WC predicts that Li2AuGe (space group F-43m) has an average DOS within approximately ±0.2 eV of the Fermi level of 0.255 states/eV per atom and a Fermi-surface average of vF of 9.820 10⁵ m/s.
r2SCAN predicts that δ-HfN has an average DOS within approximately ±0.2 eV of the Fermi level of 0.294 states/eV per atom and a Fermi-surface average of vF of 11.20 10⁵ m/s.
PBE predicts that TaNbSi (space group P3m1) has an average DOS within approximately ±0.2 eV of the Fermi level of 0.479 states/eV per atom and a Fermi-surface average of vF of 5.384 10⁵ m/s.
r2SCAN gives V3Co (space group Pm-3n) (with the lattice vectors of V3Ir) (remark: doubtful) an average DOS within approximately ±0.2 eV of the Fermi level of 0.725 states/eV per atom and a spin polarisation of the electronic states near the Fermi level of 21.48 %.
PW91 predicts that Mg2Cd (space group Fm-3m) (with the lattice vectors of Mg2Sn) has an average DOS within approximately ±0.2 eV of the Fermi level of 0.501 states/eV per atom and a Fermi-surface average of vF of 9.272 10⁵ m/s.
PBE gives Ag2CuIn (space group P-6m2) an average DOS within approximately ±0.2 eV of the Fermi level of 0.271 states/eV per atom and a Fermi-surface average of vF of 10.53 10⁵ m/s.
LDA predicts that Pt (under biaxial strain of -1.2% in the (001) plane) has an average DOS within approximately ±0.2 eV of the Fermi level of 1.705 states/eV per atom, a Fermi-surface average of vF of 4.488 10⁵ m/s, an intraband plasma frequency ωp (isotropic average) of 9.145 eV, an intraband plasma energy for polarisation parallel to the basal plane of 9.173 eV, a c-axis Drude plasma frequency of 9.090 eV and a ρ × λ (directional average) of 3.397 10⁻¹⁶ Ω m². In experiments on unstrained Pt (Fm-3m), the plasma energy is 5.15 eV (Drude fit by eye to infrared optical constants) and the plasma energy is 6.6 eV (300 K, infrared Drude fit).
PBEsol predicts that NiAs-type PtSn (space group P63/mmc) (at 4 GPa) has an average DOS within approximately ±0.2 eV of the Fermi level of 0.352 states/eV per atom, a Fermi-surface average of vF of 9.915 10⁵ m/s, a polycrystalline shear modulus in the Voigt-Reuss-Hill approximation of 48.86 GPa, a Young's modulus E in the Hill approximation of 133.6 GPa, an elastic stiffness constant C11 of 205.7 GPa and an elastic stiffness constant C12 of 160.7 GPa.
r2SCAN predicts that Ta (space group Im-3m) (12 GPa) has an average DOS within approximately ±0.2 eV of the Fermi level of 1.193 states/eV per atom and a Fermi-surface average of vF of 6.545 10⁵ m/s.
PBE+rVV10L predicts that GaInSb2 (space group C222) has an average DOS within approximately ±0.2 eV of the Fermi level of 0.397 states/eV per atom and a Fermi-surface average of vF of 10.57 10⁵ m/s.
r2SCAN gives SiC (space group P63/mmc) an average DOS within approximately ±0.2 eV of the Fermi level of 0.092 states/eV per atom.
PBE gives Ti2CN (space group P4/mmm) (with the lattice vectors of Zr2CN) an average DOS within approximately ±0.2 eV of the Fermi level of 0.445 states/eV per atom and a Fermi-surface average of vF of 4.621 10⁵ m/s.